6H-ZnS
functional: SevenNet-l3i5+D3(BJ) (machine-learned potential)
remark: without LO-TO splitting
ω_max(Γ): 328 1/cm
measured: ZnS (F-43m): highest zone-centre phonon 278 cm⁻¹ (at 16 K, by Raman scattering)